Simulation summary

1. zirconium disilicide (ZrSi2) (Cmcm), axes c < a < b: DFT (r2SCAN) lattice constant b 14.868 Å [experiment: a = 3.72, b = 14.76, c = 3.67 Å (diffraction, on the paper's own axes)]